{"formula": "YF3", "sg": "Pm-3m", "xc": "PBEsol", "bulk modulus [GPa]": 78}
{"formula": "tetragonal ZnNaP", "sg": "P4/nmm", "case": "+3% [001] uniaxial strain", "xc": "PBEsol", "remark": "doubtful", "mean electronic relative permittivity": 9.813}
{"formula": "β-WSi2", "case": "(10-10) in-plane biaxial strain of +2.25%, no out-of-plane cell relaxation", "xc": "B3LYP", "computed smallest direct gap [eV]": 1.449}
{"formula": "rhombohedral Cr4MgS8", "sg": "R3m", "xc": "HSE06", "magnetic moment [μB per atom]": 0.77}
{"formula": "3R-WS2", "case": "(10-10) biaxial strain, ε = -1%", "measured": "unstrained WS2 (3R, R3m): smallest direct gap = 2.06 eV (77 K, A exciton transition energy, exciton binding not added)", "xc": "GFN1-xTB (tight binding)", "computed smallest direct gap [eV]": 2.042}
{"formula": "monoclinic Ga2Sc5N7", "sg": "C2/m", "xc": "MACE-MPA-0 (machine-learned potential)", "bulk modulus [GPa]": 197}
{"formula": "MnP-type PdSi", "measured": "volume = 14.51 Å³/atom (diffraction)", "xc": "MACE-MPA-0 (machine-learned potential)", "volume [Å³ per atom]": 14.7}
{"formula": "HgZnS2", "sg": "P3m1", "xc": "PET-OMat-S+D3(BJ) (machine-learned potential)", "bulk modulus [GPa]": 62}
{"formula": "Fe3Al", "sg": "Fm-3m", "measured": "ordered moment = 2.2 μB (for Fe, Fe_I site with eight Fe neighbours, ordered compound)", "xc": "TPSS", "density of states within about 0.2 eV of the Fermi level [states/eV per atom]": 0.858, "mean Fermi velocity [10⁵ m/s]": 2.598, "spin polarisation near the Fermi level [%]": -50.35, "largest spin moment on one atom [μB]": 2.341}
{"formula": "PbZrO3", "sg": "Amm2", "case": "-0.8% biaxial strain in the (010) plane", "xc": "PBEsol", "electron effective mass [electron masses]": 0.33}
{"formula": "tetragonal SnAuCu", "sg": "I4/mmm", "case": "(110) biaxial strain, ε = -1.5%", "xc": "PBE", "lattice constant a [Å]": 4.177, "lattice constant c [Å]": 12.76, "density [g/cm³]": 11.32, "mean distance to the nearest neighbour [Å]": 2.697, "shortest distance from Cu to its first shell of neighbours [Å]": 2.670, "longest distance from Cu to its first shell of neighbours [Å]": 3.003}
{"formula": "trigonal In2PSb", "sg": "P3m1", "case": "P3m1 configuration, 38% heteroatomic pairs", "xc": "PBE", "volume [Å³ per atom]": 31.3}
{"formula": "GeSi2N4", "sg": "P21/m", "case": "+0.8% biaxial strain in the (001) plane", "xc": "GFN1-xTB (tight binding)", "volume [Å³ per atom]": 11.9}
{"formula": "tetragonal NiNa5SO2", "sg": "P4/mmm", "case": "(100) biaxial strain, ε = +2%", "xc": "PBE", "density of states within about 0.2 eV of the Fermi level [states/eV per atom]": 0.612, "spin polarisation near the Fermi level [%]": -100, "largest spin moment on one atom [μB]": 0.764}
{"formula": "Cd2ZnS3", "sg": "P3m1", "xc": "GW (G₀W₀@PBE)", "computed smallest direct gap [eV]": 1.885}
{"formula": "ScCuMn2S4", "sg": "P4/mmm", "xc": "SevenNet-0 (machine-learned potential)", "remark": "doubtful: it relaxed to a cell whose proportions differ from the given one's by over 8%", "formation energy [eV per atom]": -0.56}